DFT-LDA run on tetragonal potassium triiodide in I4/mmm (remark: doubtful: it relaxed to a cell whose proportions differ from the given one's by over 8%) finished: V/N = 37.5 Å^3/atom
MACE-MPA-0 (machine-learned potential) run on tetragonal HfO6Pb2Ru in P4/mmm, at p = 9 GPa finished: V/N = 13.0 Å^3/atom
PBEsol+D3(BJ) run on cubic ClKO4 in F-43m finished: V/N = 16.2 Å^3/atom; vs experimental value: volume 17.37 Å³/atom (diffraction)
revPBE run on trigonal S6SnZn5 in P3m1 finished: V/N = 22.6 Å^3/atom